First-principles data

Mo3Ag2 (C2/m, no. 12), (1 0 0) surface plane, 13.6 Å film | DFT-PBEsol | density of states within about 0.2 eV of the Fermi energy 0.705 states/eV per atom
CaMgSi (Pnma), (010) surface, 8.8 Å film | PET-OMAD-S (machine-learned potential) | E_surf 1.01 J/m2
In3AlO6 (R3, no. 146) | DFT-PBEsol | unit-cell parameter a 5.332 angstrom | lattice parameter c 14.06 angstrom | calculated density 6.724 g cm⁻³ | mean nearest-neighbor separation 1.996 angstrom | mean In–neighbor distance (6 nearest neighbors) 2.191 angstrom
alpha-Bi2Se3 | PET-MAD-S 1.6+D3(BJ) (machine-learned potential) | second-order elastic constant C44 19.64 GPa | Poisson's ratio (Hill) 0.263
TiMoSi2 (P-6m2, no. 187), (0 1 0) surface plane, 7.3 Å film | DFT-PBEsol | density of states within about 0.2 eV of the Fermi energy 0.803 states/eV per atom
Ti2N2S (Cmc21) | HSE03 | calculated bandgap energy 1.94 eV
AgCuCl2 (P3m1, no. 156) | DFT-PBE | Debye temperature (elastic) 138.8 K
Sn2SiGe5 (Ima2, no. 46) | DFT (LDA) | calculated bandgap energy 0.00 eV
PtSeTe (P3m1, no. 156) | DFT-PBEsol | unit-cell parameter a 3.915 angstrom | lattice parameter c 4.934 angstrom | calculated density 10.18 g cm⁻³ | mean nearest-neighbor separation 2.599 angstrom | minimum interatomic distance 2.576 angstrom
Cr2Se3 (R-3) | DFT-r2SCAN (remark: doubtful: the average over energy may be far from the value at the Fermi level itself, and can even change the other way) | density of states within about 0.4 eV of the Fermi energy 0.107 states/eV per atom
Ga8Se5S3, 2D slab | DFT-PBEsol | electron band mass 0.21 mₑ
MgZn2Te3, (100) thin film, about 11 Å thick ({110} on the underlying cubic axes), with Se for the outermost Te | DFT (LDA) | ionization potential 5.57 eV
AlTaN2O (Cc), neutral O interstitial, 40-atom cell | DFT-PBE | largest displacement magnitude among host-lattice atoms 0.347 angstrom
WS2, substitutional vanadium on the W site in a sheet, 14.3% V | DFT-PBEsol | thickness d from the bottommost to the topmost atom 3.131 angstrom | ⟨d_NN⟩ (dopant site, 6-fold coordination) 2.344 angstrom | relative change in area per atom 0.217 %
Cd4ZnTe5 (Imm2, no. 44) | DFT-PBEsol | calculated bandgap energy 0.61 eV; vs lab value: Cd4ZnTe5 (alloy, F-43m): band gap 1.57 eV (300 K, optical transmission cut-on)
Ga10AlInP10As2 (P1, no. 1) | DFT-PBEsol | cell volume per atom 21.1 Å³/atom
CaYAsS (P4/mmm, no. 123), (1 1 0) surface plane, 5.7 Å film | DFT-PBEsol | calculated minimum vertical band gap 0.687 eV
CrAs (Pnma), (010) surface, 5.4 Å film | DFT-r2SCAN | WF 4.72 eV
WMoSe4 (C2/m, no. 12), 2D slab, 2 layers | HSE06@PBE | calculated bandgap energy 1.67 eV; vs lab value: Mo0.5W0.5Se2 (monolayer, P63/mmc): optical gap 1.57 eV (monolayer, 300 K, photoluminescence)
GaAlPAs (P3m1, no. 156), (11-20) surface plane, 3.9 Å film | DFT-PBEsol | ionization potential 5.73 eV
TaNbC2 (R-3m, no. 166), (11-20) surface plane, 9.4 Å film | DFT-r2SCAN | WF 3.83 eV
Co2GaAl, (110) thin film, about 8 Å thick, with Zn for the outermost Al | DFT-PBE | calculated bandgap energy 0.00 eV
Fe2CoMn (P4/mmm, no. 123) | PET-OMat-S (machine-learned potential) | cell volume per atom 11.3 Å³/atom
Ge3Si7 (Cm, no. 8) | DFT-PBEsol (remark: doubtful) | calculated widest band gap in the vicinity of the Fermi level 0.480 eV | calculated ε(lowest unoccupied) − ε(highest occupied) 0.480 eV; vs lab value: Si0.7Ge0.3 (alloy, amorphous): optical gap 1.55 eV (film, hydrogenated (a-Si1-xGex:H), glow discharge)
HfO2 (Pbca, no. 61), (0 0 1) surface plane, 10.1 Å film | DFT-r2SCAN | electron affinity 3.34 eV; vs lab value: HfO2 (phase not stated): electron affinity 2.7 eV
MoP4 (C2/c, no. 15), (0 1 0) surface plane, 11.1 Å film | MACE-MPA-0 (machine-learned potential) | E_surf 1.75 J/m2
SnSiO4 (Cmmm), (010) surface, 13.0 Å film | DFT-PBE | E_surf 1.05 J/m2
Cd4I3Br3Cl2, 2D slab | PBE0@PBE (remark: doubtful) | electron affinity 3.09 eV
Mg5Pb (R32, no. 155) | DFT-PBEsol (remark: doubtful) | density of states within about 0.4 eV of the Fermi energy 0.473 states/eV per atom
body-centered tetragonal Sn (I4/mmm, no. 139) | PBE+SOC | density of states within about 0.2 eV of the Fermi energy 0.525 states/eV per atom | Fermi velocity averaged over the Fermi surface 15.00 10⁵ m/s
Cs2Pd2PtSe4 (Fmmm, no. 69) | DFT-r2SCAN | formation energy from the elements -0.87 eV per atom
Ba2AgSb (Fm-3m) | DFT-PBEsol | unit-cell parameter a 8.179 angstrom | calculated density 6.123 g cm⁻³ | mean nearest-neighbor separation 3.541 angstrom | minimum interatomic distance 3.541 angstrom